DFT results

Ag2InSr12Tl in Cmmm, #65 | r2SCAN | V/N 43.6 Å³ per atom
fluorite-type americium dioxide | HSE06 | V/N 12.9 Å³ per atom [measured: volume 12.95 Å³/atom (diffraction)]
C3N6Y2 in C2/m, #12, [010] axis strained uniaxially by +1% | r2SCAN | V/N 12.8 Å³ per atom
CaCu2Se2 in P-3m1, #164 | PBEsol | V/N 19.0 Å³ per atom
CoHf5Zn4 in P4/mmm, #123 | r2SCAN | V/N 17.2 Å³ per atom
Al3Cu2Ni in P4/mmm, #123 | SevenNet-0 (machine-learned potential) (remark: doubtful: it relaxed to a cell whose proportions differ from the given one's by over 8%) | V/N 13.0 Å³ per atom
L12 Rh3V, biaxial ε∥ = +1.6%, (111) plane | LDA | V/N 13.3 Å³ per atom [measured: unstrained Rh3V (Pm-3m): volume 13.66 Å³/atom (diffraction)]
L12 Ni3Pt, [110] axis strained uniaxially by +3% | MEAM (force field) | V/N 12.1 Å³ per atom
O9Pb3RuTiZr in Amm2, #38, biaxial ε∥ = +1.2%, (100) plane | r2SCAN | V/N 13.4 Å³ per atom
NaAu3MnTe4 in P-43m | rMS-RPBEl | V/N 30.3 Å³ per atom
PSF3 in Pmn21, at 8 GPa | PET-MAD-S 1.6+D3(BJ) (machine-learned potential) | V/N 13.3 Å³ per atom
LaFeO3 in Imma, +0.8% biaxial strain in the (001) plane | HSE06 | V/N 12.3 Å³ per atom [measured: unstrained LaFeO3 (Pnma): volume 12.11 Å³/atom (diffraction)]
CuGdO3 in R-3c, #167 | PBEsol | V/N 10.7 Å³ per atom
SrYZn2Ga2 in P-3m1 | PBEsol | V/N 21.7 Å³ per atom
Co4HfSc3 in Pmmm, #47 | MACE-MPA-0 (machine-learned potential) | V/N 15.3 Å³ per atom
TiNb2MoS8 in Imm2, at 1 GPa | r2SCAN+D3(BJ) | V/N 18.6 Å³ per atom
Ca2N3Nb in C2/c, #15 | PET-MAD-S 1.6 (machine-learned potential) | V/N 15.6 Å³ per atom
CdGaPTe in R3m | r2SCAN | V/N 26.8 Å³ per atom
CuGa2PtSr in P4/nmm, #129 | HSE06 | V/N 19.6 Å³ per atom
Xe in Fm-3m | rVV10 | V/N 54.4 Å³ per atom
ordered GeAs0.5P0.5 in Amm2, #38 | PBEsol | V/N 18.8 Å³ per atom
ThSi2-type barium digermanide | HSEsol | V/N 27.0 Å³ per atom [measured: volume 27.76 Å³/atom (diffraction)]
C2Ge2Ta3Ti in P3m1, #156 | PET-OMat-S (machine-learned potential) | V/N 14.0 Å³ per atom
BiLu2O2 in I4/mmm, #139, external pressure of 16 GPa | PBEsol | V/N 16.1 Å³ per atom
Na4NpO5 in I4/m, #87 | SevenNet-0 (machine-learned potential) | V/N 13.7 Å³ per atom [measured: volume 13.10 Å³/atom (298 K, diffraction)]
Co2InSr2 in Immm, #71, opposite spins on successive (001) layers | r2SCAN | V/N 25.3 Å³ per atom
antiperovskite InLa3N | PBEsol | V/N 26.0 Å³ per atom [measured: volume 26.96 Å³/atom (diffraction)]
AuVS2 in R-3m, at 10 GPa | WC | V/N 15.1 Å³ per atom [measured: AuVS2 (P63/mmc) at ambient pressure: volume 16.49 Å³/atom (diffraction)]
LuFe2 in Fd-3m | PET-OMat-S (machine-learned potential) | V/N 15.1 Å³ per atom
Pt2S6Ti in R-3, #148, external pressure of 3 GPa | r2SCAN+D3(BJ) | V/N 17.9 Å³ per atom
CdPdPtGe2 in I-4m2 | r2SCAN | V/N 18.4 Å³ per atom
Rh3Zn2Sb in P-3m1, -1.6% uniaxial strain along [11-20] | r2SCAN | V/N 14.5 Å³ per atom